| compound | space group | lab value | functional | cell volume per atom [Å³/atom] |
|---|---|---|---|---|
| potassium trichlorostannate (KSnCl3) | Pnma | - | r2SCAN+rVV10 | 27.5 |
| ZnS | I-43d | ZnS (16-layer polytype, P63mc): volume 19.78 Å³/atom (diffraction) | DFT (r2SCAN) | 19.0 |
| CuMnO(SO4) | C2/c | - | DFT (r2SCAN) | 11.5 |
| RbNb3O2N4 | C2/m | - | r2SCAN+rVV10 | 15.2 |
| Ge2SeI2 | R-3m | - | r2SCAN+rVV10 | 29.6 |
| ThPS | P4/nmm | - | DFT (r2SCAN) | 21.6 |
| 2H-niobium disulfide | - | - | DFT (r2SCAN) | 20.5 |
| EuY3S4 | Pmmm | - | DFT (r2SCAN) | 21.9 |
| BaAg2Hg2S4 | Pccm | - | r2SCAN+rVV10 | 29.0 |
| ordered Sr0.5Ca1.5MnO4 | P4mm | - | r2SCAN+U | 11.8 |
| As6O5Cl8 | P1 | - | r2SCAN+D4 | 23.6 |
| Ni5O8 | C2/m | - | r2SCAN+U | 9.5 |
| ordered Rb0.5K0.5Au | I41/amd | - | DFT (PBE) | 42.6 |
| vanadium dioxide (VO2) | Pna21 | VO2 (P21/c): volume 9.79 Å³/atom (diffraction) | r2SCAN+U | 11.0 |
| Rb2BaOs2O7 | I4/mmm | - | DFT (r2SCAN) | 14.6 |
| Tl3InBr6 | P21/c | - | r2SCAN+rVV10 | 33.2 |